DFT results

orthorhombic calcium fluoride was studied in HSE06, where its volume equals 12.6 Å³/atom. Measurements on CaF2 (Fm-3m) find a volume of 13.59 Å³/atom (diffraction). Within LDA, GaAlNP (space group R3m, No. 160) is found to have a volume of 15.2 Å³/atom. SrMgLa2 (space group Pmm2, No. 25) was studied in LDA, where its volume equals 33.0 Å³/atom. Within PET-OMat-S (machine-learned potential), MgZrNi4 (space group F-43m, No. 216) is found to have a volume of 13.4 Å³/atom. Within LDA, hcp Cd (space group P63/mmc) (-1.5% uniaxial strain along [11-20]) is found to have a volume of 19.9 Å³/atom. When unstrained Cd (P63/mmc) is measured, the volume is 21.59 Å³/atom (diffraction). Within PBEsol, hexagonal cadmium telluride is found to have a volume of 34.3 Å³/atom. Measurements on CdTe (F-43m) find a volume of 34.01 Å³/atom (diffraction). Within PBEsol, ScCo2NiC (space group P4/mmm, No. 123) is found to have a volume of 10.8 Å³/atom. Hf2TiN (space group Cmmm, No. 65) was studied in r2SCAN, where its volume equals 16.4 Å³/atom. InGa3As3N (space group Pm) (+1.2% uniaxial strain along [001]) was studied in HSE06, where its volume equals 20.9 Å³/atom. Within r2SCAN, YZnGa (space group P63mc, No. 186) is found to have a volume of 20.0 Å³/atom. Within r2SCAN, AlB4P4Sb (space group I-4, No. 82) is found to have a volume of 14.4 Å³/atom. Within MACE-MPA-0 (machine-learned potential), Ti2W2C3 (space group C2/m, No. 12) is found to have a volume of 11.4 Å³/atom. Within HSE06, Sn3PbSi2 (space group Imm2, No. 44) is found to have a volume of 30.5 Å³/atom. Al2Sn2Se3S (space group Fmm2, No. 42) (uniaxial strain ε = -3% along [010]) was studied in PBEsol, where its volume equals 24.5 Å³/atom. TiVC (space group I41md, No. 109) was studied in HSE06, where its volume equals 11.7 Å³/atom. Within r2SCAN, SrAuSn (space group P4/nmm, No. 129) is found to have a volume of 28.5 Å³/atom. In experiments on SrAuSn (Pnma), the volume is 25.91 Å³/atom (diffraction).